Sn2PtS5Se (No. 156), +0.5% uniaxial deformation along [0001] | DFT (LDA) (remark: doubtful: it includes the strain energy of another functional's geometry) | energy relative to the unstrained cell 0.647 meV/atom
ZnTe (zinc telluride) (No. 181) | MACE-MPA-0 (machine-learned potential) | volume 27 Å³/atom; vs lab value: ZnTe (F-43m): volume = 28.08 Å³/atom (diffraction)
LaYO3 (lanthanum yttrium oxide) (No. 12), -3% equibiaxial strain in (001) | DFT-r2SCAN | theoretical smallest direct gap 4.568 eV
CrNbO4 (chromium niobium oxide) (No. 65) | DFT (LDA) | volume 10 Å³/atom
InAuO (indium gold oxide) (No. 111) | DFT-PBEsol | density 9.230 g/cm³ | mean distance to the nearest neighbour 2.088 Å | lattice constant a 4.977 Å | lattice constant c 9.522 Å | mean distance from the Au site to its 2 nearest neighbours 2.028 Å
K3FeTi7O17 (potassium iron titanium oxide) (No. 8) | PBE+U | energy of formation -3.2 eV/atom
In3AsSb2 (No. 44) | PET-OMAD-S (machine-learned potential) | energy of formation -0.1 eV/atom
α-GeTe (R3m), +1.6% biaxial strain in the (11-20) plane | DFT-r2SCAN | volume 29 Å³/atom; vs lab value: unstrained GeTe (Fm-3m): volume = 26.81 Å³/atom (diffraction)
InGaAl2P4 (indium gallium aluminum phosphide) (No. 160), -0.75% equibiaxial strain in (10-10) | GFN1-xTB (tight binding) | energy relative to the unstrained cell 1.068 meV/atom | mean in-plane stress, positive in tension -1.010 GPa
Ni3SO6 (No. 146), cell parameters taken from Ni3SeO6 | DFT-PBEsol | theoretical band gap 0.4 eV
Pb2SnRuO6 (lead tin ruthenium oxide) (No. 123) | SevenNet-l3i5 (machine-learned potential) (remark: without LO-TO splitting) | top optical phonon 711 cm-1
Ca2LaRuO6 (calcium lanthanum ruthenium oxide) (No. 148), cell parameters taken from Ba2LaRuO6 | DFT-PBEsol | net moment 0.3 μB/atom
LaY (R3m), -1.5% biaxial strain in the (0001) plane | AM05 | theoretical band gap 0.0 eV; vs lab value: unstrained LaY (phase not stated): band gap = 0 eV (a metal, no gap)
Si3Ge5 (No. 25) | LAK (remark: doubtful: it includes the strain energy of another functional's geometry) | energy of formation 0.0 eV/atom
tetragonal BaTiO3, P = 2 GPa | PET-OMAD-S (machine-learned potential) | volume 13 Å³/atom; vs lab value: BaTiO3 (P4mm) at ambient pressure: volume = 12.81 Å³/atom (298 K, diffraction)
CuGaSSe (Pmm2) | DFT-PBE | energy relative to the I212121 order 9.967 meV/atom